DFT results

We ran PET-MAD-S 1.6 (machine-learned potential) on MgZnO2 (C2/m) and found that its volume is 9.5 Å³/atom. When Mg2Mn2N (P4/mmm) is calculated with DFT (LDA) (remark: doubtful: it includes the strain energy of another functional's geometry), the E_f is 0.04 eV per atom. We ran BLYP on RuIr2Co (No. 12) (-0.8% biaxial strain in the (001) plane) and found that its total magnetic moment per atom is 0.29 μB per atom. When Cu2SeSO8 (No. 38) (-3% biaxial strain in the (001) plane, other dimensions held) is calculated with DFT-PBE, the highest spin magnetic moment among all atomic sites is 0.788 Bohr magnetons. We ran MACE-MPA-0 (machine-learned potential) on hcp Hf (P63/mmc) (remark: without LO-TO splitting) and found that its highest Γ-point phonon frequency is 69 cm-1. We ran GFN1-xTB (tight binding) on V5CN4 (No. 166) (+2% biaxial strain in the (11-20) plane) and found that its volume is 8.6 Å³/atom. When La2YLuO6 (No. 156) is calculated with HSE06@PBE, the calculated E_gap is 5.94 eV. When MoSiC2 (No. 156) (+1.5% uniaxial strain along [0001]) is calculated with DFT-PBEsol, the lowest zone-center optical phonon frequency (negative if imaginary) is 152.7 cm-1. When ZrAl3-type MnPd3 (spins ferromagnetic) is calculated with DFT-PBE, the total magnetic moment per atom is 1.17 μB per atom. We ran MACE-MPA-0 (machine-learned potential) on ordered TiGe0.5Si1.5 (No. 38) and found that its volume is 14.6 Å³/atom. When PbSnSeTe (No. 123) (+3.6% shear strain between [110] and [001]) is calculated with DFT (LDA), the strain energy is 2.168 meV/atom and the shear component of the stress tensor is 0.664 GPa. When LaCuOSe (No. 129) (-2.4% biaxial strain in the (001) plane) is calculated with DFT-PBEsol, the static k value is 18.8. When Nb2Ti2Se5Te3 (Pm) is calculated with r2SCAN+D3(BJ), the volume is 24.2 Å³/atom. When CoNi3Ge2Si2 (Pm) (-1.5% uniaxial strain along [010]) is calculated with DFT-PBE, the electronic DOS in a window of about ±0.2 eV centered on the Fermi energy is 0.295 states/eV per atom. We ran PET-OMat-S (machine-learned potential) on Sr2MgMoO6 (I4/m) and found that its lowest zone-center optical phonon frequency (negative if imaginary) is 37.94 cm-1. When YCrGe3 (No. 194) (spins alternating (0001) planes) is calculated with optB88-vdW (remark: doubtful: it includes the strain energy of another functional's geometry), the ΔE vs. ferromagnetic start is 115.4 meV per Cr atom. When SnPtS4 (No. 12) (+3% biaxial strain in the (001) plane, other dimensions held) is calculated with GLLB-SC, the electron effective mass m* is 0.47 mₑ. In experiments on InN (P63mc), the volume is 15.39 Å³/atom (diffraction). We ran TPSS on wurtzite InN and found that its volume is 16.0 Å³/atom. We ran PET-OMat-S (machine-learned potential) on Pd2Ni6GeSi7 (Pm) and found that its volume is 13.1 Å³/atom. When Al2B3N3P2 (No. 8) is calculated with DFT (r2SCAN), the electron effective mass m* is 0.45 mₑ. We ran DFT-PBEsol on InAl2Sb3 (No. 156) and found that its GH is 26.21 GPa, its aggregate Young's modulus Y (VRH) is 67.04 GPa, its second-order elastic constant C11 is 90.05 GPa, its second-order elastic constant C12 is 33.14 GPa and its second-order elastic constant C13 is 28.09 GPa. When unstrained AlPS4 (P222) is measured, the volume is 23.99 Å³/atom (diffraction). When AlPS4 (P-42c) (+0.8% biaxial strain in the (001) plane) is calculated with PET-MAD-S 1.6+D3(BJ) (machine-learned potential), the volume is 24.3 Å³/atom. We ran PET-OMAD-S (machine-learned potential) on monoclinic BaBiO3 (No. 12) (+1% biaxial strain in the (100) plane) and found that its strain energy is 2.277 meV/atom and its mean in-plane stress (negative in compression) is 2.219 GPa. We ran DFT-PBEsol on Ag2PdSn (No. 216) (on the lattice of Ag2NiSn) and found that its average distance from each atom to its closest neighbor is 2.757 angstrom and its average Pd-site bond length (8 nearest neighbors) is 2.757 angstrom. When Y2ScAlO6 (No. 148) is calculated with WC, the calculated smallest direct gap is 4.383 eV. We ran DFT-PBEsol on R8 Ge (-2.25% biaxial strain in the (11-20) plane, other dimensions held) and found that its electronic DOS in a window of about ±0.2 eV centered on the Fermi energy is 0.127 states/eV per atom, its strain energy is 10.71 meV/atom and its mean in-plane stress (negative in compression) is -3.839 GPa. In the lab, unstrained NiAl2O4 (spinel, Fd-3m) shows a density of 4.51 g/cm³ (X-ray density). When normal spinel NiAl2O4 (+0.75% uniaxial strain along [110]) is calculated with DFT-PBEsol, the volumetric mass density is 4.457 g/cm³, the average distance from each atom to its closest neighbor is 1.915 angstrom, the minimum first-shell coordination distance d_min of O is 1.910 angstrom, the distance from O to its farthest first-shell neighbor is 1.942 angstrom and the mean transverse strain ε_trans is -0.290 %. We ran PBE+D3(BJ) on As2PCl (P3m1) and found that its calculated E_gap is 0.00 eV. When GaAlInP3 (No. 1) is calculated with DFT-PBEsol, the volumetric mass density is 3.853 g/cm³, the average distance from each atom to its closest neighbor is 2.385 angstrom, the a-axis length is 7.912 angstrom, the b-axis length is 7.912 angstrom and the c lattice constant is 9.671 angstrom. We ran PET-OMat-S (machine-learned potential) on Li2TaSbO6 (R3) and found that its GH is 106.8 GPa, its aggregate Young's modulus Y (VRH) is 255.7 GPa, its second-order elastic constant C11 is 257.5 GPa, its second-order elastic constant C12 is 44.36 GPa, its second-order elastic constant C13 is 97.33 GPa and its second-order elastic constant C33 is 286.1 GPa. When unstrained MgSiN2 (Pna21) is measured, the density is 3.12 g/cm³ (X-ray density, X-ray powder diffraction). When chalcopyrite MgSiN2 (No. 122) (-3.6% biaxial strain in the (001) plane) is calculated with DFT (r2SCAN), the a-axis length is 4.422 angstrom, the c lattice constant is 8.424 angstrom, the volumetric mass density is 3.242 g/cm³, the average distance from each atom to its closest neighbor is 1.820 angstrom, the minimum first-shell coordination distance d_min of Si is 1.744 angstrom and the distance from Si to its farthest first-shell neighbor is 1.744 angstrom. In experiments on LaNi2 (Fd-3m), the volume is 16.56 Å³/atom (diffraction). We ran PET-OMAD-S (machine-learned potential) on cubic Laves phase LaNi2 and found that its volume is 15.8 Å³/atom.